4H-Ge [P6<sub>3</sub>/mmc] (+2.4% (0001) biaxial strain) was studied in GGA-PBE, where its cell volume per atom equals 24.9 A^3/atom. In the lab, unstrained Ge (Fd-3m) shows a volume of 22.64 Å³/atom (298 K, diffraction).